First-principles data

Sm2PdO4 [P21/c], light: 405, lifetime: 1, gap: HSE06, bands: semilocal by a photovoltaic cell's simulation (drift-diffusion, with HSE06's gap and AMSET on r2SCAN's bands) → laser power converter efficiency at a wavelength of 405 nm 30.4 %, open-circuit voltage (VOC) at a laser wavelength of 405 nm 1.14 V, Isc per watt of incident laser power at 405 nm 320 mA/W, J–V curve fill factor at a laser wavelength of 405 nm 83 %
MgZn3S4 [P-43m] by HSE → ΔHf -1.11 eV atom⁻¹
Mg5TeSe4 [I-4m2] by r2SCAN+rVV10 → ΔHf -1.35 eV atom⁻¹
GaLiSe4Sn [I-4, tetragonal] by r2SCAN+rVV10 → bulk modulus B 29 GPa
tetragonal Heusler FeRh2Sn by r²SCAN → ρ 10.57 g cm⁻³, ΔE vs. competing phases -22 meV per atom, cohesive energy (E_coh) 5.09 eV atom⁻¹, Fermi-level density of states 0.26 per eV per atom
AgCd8Mg2 [P4/mmm, tetragonal], (113) surface by r²SCAN → surface formation energy 0.57 J m⁻²
PaPd2Sn [Fm-3m] by r²SCAN → bulk modulus B 140 GPa
SSb2Se2 [R-3m, rhombohedral] by HSE → calculated E_gap 0.31 eV [experimental value: SSb2Se2 (alloy, Pnma): band gap = 1.25 eV (nanostructure, optical absorption)]